| Crystal | Symmetry | Case | Method | Remark | Result | measured |
|---|---|---|---|---|---|---|
| TiO | P-62m | (10-10) surface, 16.0 Å film | MACE-MPA-0 (machine-learned potential) | - | surface energy 1.14 J/m² | - |
| AlCo2Fe3(110) | P4/mmm, #123 | 3.9 Å thick layer | DFT-PBE | - | work function 4.47 eV | - |
| In6P4SbAs | C2, #5 | - | DFT-PBE | - | formation energy -0.19 eV per atom | - |
| InSb3Se4TeS | - | sheet | DFT-PBEsol | - | energy of mixing from InSb3Se4Te2 and InSb3Se4S2 as such sheets 23.18 meV/atom | - |
| Sn3SSe5 | - | sheet | hybrid DFT (HSE06) | doubtful | ionization energy 6.46 eV | - |
| cobalt(111) | Fm-3m, #225 | 12.0 Å thick layer | revPBE | - | magnetic moment 1.66 μB per atom | - |
| ordered Hf0.5Ti0.5N | P-3m1, #164 | - | RPBE | - | density of states within about 0.2 eV of the Fermi level 0.394 states/eV per atom; mean Fermi velocity 4.465 10⁵ m/s | - |
| ordered Si0.5Ge0.5 | Pm, #6 | neutral Si vacancy (site 3 of 4), 32-atom supercell | DFT-PBEsol | - | mean outward shift of the defect site's first shell of neighbours -0.538 Å; largest shift of a host atom 2.019 Å | - |
| Al4NiRhRu2 | Pmm2, #25 | neutral Rh vacancy, 32-atom supercell | DFT (r2SCAN) | - | density of states within about 0.4 eV of the Fermi level 0.329 states/eV per atom | - |
| rock-salt ScP | Fm-3m | (001) surface, 10.6 Å film | DFT-PBE | - | surface energy 0.75 J/m² | - |
| ZnSe | I-4m2 | neutral O interstitial, under +1.2% of biaxial strain in the (001) plane, 32-atom cell, Se-rich | DFT-PBEsol | - | formation energy 0.08 eV | - |
| Pt7Li | Fm-3m, #225 | Ag atom occupying a Pt lattice site (next to 2 Li and 10 Pt), site fraction 1/28 | DFT-PBE | - | lattice constant a 7.860 Å; mean distance from the doped site to its 12 nearest neighbours 2.798 Å; change in volume per atom 0.444 % | - |
| rhombohedral Sn2K2O3 | R-3m, #166 | - | DFT-PBE | - | volume 22.5 Å³ per atom | volume = 21.28 Å³/atom (diffraction) |
| Pb6TeS2Se3 | Cm | - | DFT (r2SCAN) | - | mean distance from S to its 3 nearest neighbours 2.855 Å; mean distance from Te to its 3 nearest neighbours 3.099 Å | - |
| GeSi2N4(010) | P2_1/m, #11 | 5.9 Å thick layer | PET-MAD-S 1.6 (machine-learned potential) | - | surface energy 2.64 J/m² | - |
| CdZnMg4O6 | Pm, #6 | neutral Mg vacancy (site 2 of 4), 24-atom supercell | PBE+D3(BJ) | - | net spin moment of the cell 2 μB; largest spin moment on one atom 0.310 μB | - |